DFT results

r²SCAN run on PdSnSe2 in Pmn21, orthorhombic finished: modulus of elasticity in shear = 30 GPa, Young's modulus of elasticity = 80 GPa
DD-RSH-CAM with spin-orbit coupling run on Cd2ZnSe3 in Imm2, orthorhombic finished: calculated minimum direct energy gap less the fundamental gap with the dielectric-dependent range-separated hybrid DD-RSH-CAM = 0.00 eV
r²SCAN run on HoNiGe3(111) in Cmmm, orthorhombic, no spin finished: E_vac − EF = 4.04 eV
r2SCAN+rVV10 run on Sr(N3)2 in Fddd finished: B0 = 46 GPa [measured: bulk modulus 49.1 GPa]
r2SCAN+rVV10 run on monoclinic rubidium tantalate finished: volume per atom = 16.4 Å3/atom [measured: volume 16.53 Å³/atom (diffraction)]
HSE06 run on ZnGaON in Pmc21, orthorhombic finished: calculated bandgap = 1.78 eV
HSE06 run on raspite-type PWO finished: calculated bandgap = 3.93 eV [measured: optical gap 3.75 eV (6 K, exciton band from reflectance with Kramers-Kronig analysis)]
r²SCAN run on PdTl2 in I4/mcm, (101) surface finished: E_vac − EF = 3.90 eV
r²SCAN run on Fe5Sn in C2/m, monoclinic finished: B0 = 153 GPa
r²SCAN run on holmium antimonide (HoSb) in Fm-3m, cubic finished: volume per atom = 29.2 Å3/atom [measured: volume 28.79 Å³/atom (diffraction)]
r²SCAN run on Rh2Zn3Sn2 in P63/mmc, hexagonal finished: density = 8.71 g cm⁻³, ΔE vs. competing phases = 35 meV/atom, cohesive energy Ec = 3.48 eV atom⁻¹, electronic DOS g(EF) = 0.42 per eV per atom
HSEsol run on Tl3ZnCl5 in I4/mcm, tetragonal finished: net magnetic moment μ = 0.00 μB per atom